Calculated properties

Crystal  Space group  System  Functional  Result  expt.
B8 BaO  -  temperature: 300  Boltzmann equation in the hybrid HSE06  average lattice thermal conductivity at 300 K from the Boltzmann transport equation (HSE06) 3.80 W/(m K); phonon thermal conductivity κph in the direction where it is lowest, from the Boltzmann equation with HSE06 at 300 K 3.62 W/(m K); HSE06 Boltzmann-transport lattice thermal conductivity anisotropy (highest/lowest direction) at 300 K 1.15; mode-averaged relative phonon linewidth ⟨Γ/ω⟩ (HSE06 + BTE, 300 K) 4.82 %; proportion of lattice thermal conductivity due to interband phonon tunnelling at 300 K (Boltzmann transport, HSE06) 5.39 %  BaO (Fm-3m): thermal conductivity 3 W/(m K) (ceramic, 298 K)
InLa3Te6  No. 18  -  r2SCAN  ε∞ 11.08  -
Bi2GeTe4  R-3m  -  vdW-DF-cx  average volume per atom 31.6 Å³ per atom  volume 29.61 Å³/atom (diffraction)
EuBr2  Pnnm  -  r2SCAN  ρ 4.63 g cm⁻³; decomposition energy ΔEd (compound minus competing phases) 33 meV atom⁻¹; cohesive energy (E_coh) 3.91 eV atom⁻¹  EuBr2 (P4/n): density 5.44 g/cm³
Sn2Ti3O10  No. 35  -  r2SCAN  formation enthalpy -2.71 eV atom⁻¹  -
trigonal Y2O2S  -  -  HSE06  highest principal lattice thermal conductivity at 300 K from the Peierls–Boltzmann equation with the HSE06 hybrid functional 16.72 W/(m K)  -
GaSiS3 (0001) surface  No. 162  -  r2SCAN+rVV10  specific surface energy 0.14 J/m2  -
HfTiAl  P63/mmc  (21-30) surface  r2SCAN  vacuum work function 4.07 eV  -